DFT results

[PET-MAD-S 1.6 (machine-learned potential)] ZrMo2O8 [Pmn21], -2% uniaxial strain along [001]: V/N = 18 Å³/atom; vs experiment: unstrained ZrMo2O8 (Pmn21): volume 17.87 Å³/atom (diffraction)
[PBEsol] tellurium dioxide (TeO2) [Ima2, #46]: minimum optical phonon frequency ω_min at the Γ point (imaginary modes negative) = 41.97 1/cm, orientation-averaged phonon thermal conductivity at room temperature = 1.192 W/mK, isotropic average of the lattice thermal conductivity tensor at room temperature in the absence of isotopic disorder = 1.194 W/mK; vs experiment: TeO2 (paratellurite, P41212): thermal conductivity 3 W/(m K) (single crystal)
[r2SCAN] CoNiCu [P4mm, #99]: enthalpy of formation = 0.1 eV atom⁻¹
[SOGGA] Ag2RbPS4 [I-42m, #121] (remark: without LO-TO splitting): highest-frequency Γ mode without LO–TO splitting = 522 1/cm